According to HSE06@PBE, rhombohedral magnesium germanium nitride (R3m, rhombohedral) (biaxial ε∥ = +1.2%, (0001) plane) has a calculated electronic band gap of 1.30 eV. In experiments on MgGeN2 (Pna21), the band gap is 4.28 eV (film, optical transmittance).

At the HSE level, MgHgS2 (P-4m2) (+1% biaxial strain in the (001) plane) shows a calculated electronic band gap of 2.09 eV.

According to optB86b-vdW, trigonal ruthenium aluminide (P3m1, trigonal) (at the lattice parameters of AgAl) has a calculated electronic band gap of 0.00 eV. Experiment gives unstrained RuAl (Pm-3m) a band gap of 0 eV (metallic, no gap).

According to GGA-PBE, calcite calcium carbonate (R3̄c, rhombohedral) has a calculated electronic band gap of 5.06 eV.

According to HSE, berndtite (tin disulfide) (P3̄m1, trigonal) (biaxial ε∥ = -1%, (0001) plane) has a calculated electronic band gap of 1.99 eV. As measured, SnS2 (P-3m1) has a band gap of 2.2 eV (n-type).

At the GW (G0W0 from PBEsol) level, potassium calcium fluoride fluoroperovskite (Pm3̄m, cubic) shows a calculated electronic band gap of 10.02 eV. In experiments on KCaF3 (Pnma), the band gap is 10.86 eV.

At the LDA level, cubic copper (Fm3̄m, cubic) (biaxial ε∥ = -1.5%, (001) plane) shows a calculated electronic band gap of 0.00 eV. Measurements on unstrained Cu (Fm-3m) find a band gap of 0 eV (a metal, no gap).

At the GGA-PBEsol level, trigonal HgCd₂S₃ (P3m1, trigonal) (at the lattice parameters of HgZn₂S₃) shows a calculated electronic band gap of 0.58 eV.